Simulation summary

r2SCAN predicts that CuMo in P4/mmm has an atomic volume of 13.6 Å^3/atom.

PBEsol predicts that RuCu4Al10 in R-3m (+1.6% biaxial strain in the (0001) plane) has a length of lattice vector a of 4.122 Å, a lattice constant c of 49.58 Å, a mass density of 4.268 g/cm3, a mean nearest-neighbour (NN) spacing of 2.489 Å, a shortest Cu–neighbor distance in the first coordination shell of 2.475 Å and a distance from copper to the furthest atom in its first coordination sphere of 2.548 Å.

LDA predicts that NiPt$_{2}$Co in Cmmm (remark: doubtful: it includes the strain energy of another functional's geometry) has a ΔH$_{f}$ of -0.05 eV/atom.

When Nb2O5 (orthorhombic T-phase, Pbam) at ambient pressure is measured, the band gap is 3.42 eV (powder, UV-vis spectroscopy). HSE06@PBE predicts that niobium(V) oxide in I4/mmm (2 GPa) has a calculated smallest direct gap of 2.947 eV.

PBE+D3 gives AlInO$_{3}$ in R3c (+4.5% biaxial strain in (11$\bar{2}$0), no Poisson relaxation) a strain energy of 44.81 meV atom⁻¹ and a mean in-plane normal stress in the tension-positive convention of 14.14 GPa.

As measured, unstrained Li3N (P6/mmm) has a volume of 11.36 Å³/atom (diffraction). PBEsol predicts that lithium nitride in P6/mmm (biaxial ε$_{∥}$ = -0.5%, (0001) plane) has an atomic volume of 10.8 Å^3/atom.

PET-OMat-S (machine-learned potential) predicts that a nanosheet of W$_{3}$MoS$_{2}$Se$_{6}$ (-3% in-plane biaxial strain) has a strain energy of 25.35 meV atom⁻¹ and a mean normal membrane stress (tension positive) of -4.604 N/m.

LDA gives NiCo$_{3}$RuSi$_{10}$ in Cm (12 GPa) a DOS near E$_{F}$ (about ±0.4 eV) of 0.322 states/eV per atom.